Computed values

With DFT (PBEsol), we obtain for Rh [Fm-3m] a V/N of 14 Å3/atom. Measurements on it find a volume of 13.75 Å³/atom (diffraction).

With PET-OMAD-S (machine-learned potential), we obtain for Sn2CGe [R3m] a V/N of 22 Å3/atom.